YLuO3 (R32); DFT-PBEsol (remark: doubtful: it includes the strain energy of another functional's geometry); formation energy -3.59 eV per atom
rock-salt TiN (Fm-3m); DFT-PBE; N(E) within ~0.4 eV of EF 0.436 states/eV per atom
CuPt-type InAlP2, (11-20) facet, slab thickness = 12.1 Å; DFT-PBE; surface energy per unit area 0.67 J m⁻²
rock salt tin selenide (Fm-3m), (110) facet, slab thickness = 12.6 Å; DFT-HSE06; theoretical bandgap energy 0.99 eV [measured: bulk SnSe (Pnma): band gap 0.85 eV (300 K, infrared absorption edge)]